{"formula": "orthorhombic CaGeO3 perovskite", "case": "+0.5% [001] uniaxial strain", "lab value": "CaGeO3 (perovskite, Pnma): static permittivity = 25 (approximate, decompressed high-pressure phase, infrared reflectivity)", "xc": "DFT (PBEsol)", "static dielectric constant κ": 19.6}
{"formula": "tetragonal Pt2TiZrSi2", "sg": "P-4m2", "case": "-1.6% isotropic strain within the (100) plane", "xc": "r2SCAN+D3(BJ)", "static dielectric constant κ": 20.0}
{"formula": "trigonal Cd4Mg2S3Se3", "sg": "P3m1", "case": "+2% (0001) biaxial strain, out-of-plane dimension fixed", "xc": "r2SCAN meta-GGA", "static dielectric constant κ": 8.9}
{"formula": "FrAgCu2Te2", "sg": "C2/m", "xc": "DFT (PBEsol)", "remark": "doubtful", "static dielectric constant κ": 8.1}
{"formula": "Rb2Ra2SO2", "sg": "C2/m", "xc": "DFT (PBEsol)", "remark": "doubtful", "static dielectric constant κ": 11.4}
{"formula": "tetragonal InCuZnMgS4", "sg": "I-4", "xc": "r2SCAN meta-GGA", "static dielectric constant κ": 8.7}
{"formula": "trigonal Al3GaSc2P6", "sg": "P31m", "xc": "r2SCAN meta-GGA", "static dielectric constant κ": 11.4}
{"formula": "monoclinic Y2Ba2O5", "sg": "C2/m", "case": "-1.5% [100] uniaxial strain", "xc": "DFT (PBEsol)", "static dielectric constant κ": 17.1}
{"formula": "tetragonal Cd2SiS4", "sg": "I-42m", "case": "uniaxial strain ∥ [100]: +3%, transverse dimensions constant", "xc": "r2SCAN meta-GGA", "static dielectric constant κ": 8.8}
{"formula": "orthorhombic Zn2Li2RbCsO4", "sg": "C222", "xc": "r2SCAN meta-GGA", "static dielectric constant κ": 12.9}
{"formula": "tetragonal Mg4SSe2Te", "sg": "P-4m2", "case": "-0.8% [110] uniaxial strain", "xc": "DFT (PBEsol)", "static dielectric constant κ": 7.5}
{"formula": "KNaC2", "sg": "Pmmn", "xc": "DFT (PBEsol)", "static dielectric constant κ": 7.3}
{"formula": "tetragonal GaKO2", "sg": "I-42d", "xc": "DFT (PBEsol)", "static dielectric constant κ": 9.0}
{"formula": "rhombohedral SnSi4C5", "sg": "R3m", "xc": "DFT (PBEsol)", "static dielectric constant κ": 11.1}
{"formula": "tetragonal MgAgCsTe2", "sg": "I-4m2", "case": "-1.5% [100] uniaxial strain", "xc": "PBEsol+D3(BJ)-ATM", "static dielectric constant κ": 10.0}
{"formula": "rhombohedral InScCs2Br6", "sg": "R-3", "xc": "r2SCAN meta-GGA", "static dielectric constant κ": 13.2}
{"formula": "rhombohedral CaRaSeTe", "sg": "R3m", "xc": "DFT (PBEsol)", "static dielectric constant κ": 13.3}
{"formula": "monoclinic Sr2P2O7", "sg": "C2/m", "case": "+2.25% shear deformation between [001] and [010]", "lab value": "unstrained Sr2P2O7 (α, Pnma): static permittivity = 7.1 (ceramic, microwave frequency)", "xc": "r2SCAN meta-GGA", "static dielectric constant κ": 7.9}
{"formula": "tetragonal RaLi2SiS4", "sg": "I-42m", "xc": "r2SCAN meta-GGA", "static dielectric constant κ": 8.6}
{"formula": "trigonal Si3P4", "sg": "P31c", "xc": "r2SCAN meta-GGA", "remark": "doubtful", "static dielectric constant κ": 13.9}
{"formula": "tetragonal TiCs2Br5I", "sg": "I4mm", "case": "+0.5% isotropic strain within the (110) plane", "xc": "r2SCAN meta-GGA", "static dielectric constant κ": 7.4}
{"formula": "trigonal SnMgSeO6", "sg": "P312", "xc": "DFT (PBEsol)", "static dielectric constant κ": 11.9}
{"formula": "orthorhombic MgCa3O4", "sg": "Cmmm", "case": "+1.6% [001] uniaxial strain", "lab value": "MgCa3O4 (alloy, Fm-3m): static permittivity = 10 (film, 15 nm, capacitance-voltage)", "xc": "r2SCAN+D3(BJ)", "static dielectric constant κ": 17.9}
{"formula": "K4NaLi3S2Se2", "sg": "Fmm2", "xc": "DFT (PBEsol)", "static dielectric constant κ": 9.0}
{"formula": "RaInO6I", "sg": "P312", "xc": "r2SCAN meta-GGA", "static dielectric constant κ": 9.4}
{"formula": "tetragonal ZrO2", "case": "+1.5% shear deformation between [100] and [001]", "lab value": "unstrained ZrO2 (tetragonal, P42/nmc): static permittivity = 26 (ceramic, 298 K, at 100 kHz)", "xc": "r2SCAN+D3(BJ)", "static dielectric constant κ": 47.8}
{"formula": "tetragonal SnAl2Se", "sg": "I-42d", "xc": "r2SCAN meta-GGA", "static dielectric constant κ": 14.0}
{"formula": "orthorhombic Ga3AlN4", "sg": "Pmm2", "xc": "DFT (PBEsol)", "static dielectric constant κ": 9.9}
{"formula": "orthorhombic GaAl4N5", "sg": "Immm", "case": "-3.6% (001) biaxial strain, out-of-plane dimension fixed", "xc": "r2SCAN+D4", "static dielectric constant κ": 16.3}
{"formula": "monoclinic ZnHgMgTe3", "sg": "Cm", "xc": "DFT (PBEsol)", "remark": "doubtful", "static dielectric constant κ": 13.0}
{"formula": "tetragonal RbCsTe", "sg": "P4/nmm", "case": "+3% (001) biaxial strain, out-of-plane dimension fixed", "xc": "PBEsol+D3(BJ)-ATM", "static dielectric constant κ": 6.1}
{"formula": "LaYV2O8", "sg": "I-4m2", "xc": "DFT (PBEsol)", "static dielectric constant κ": 12.3}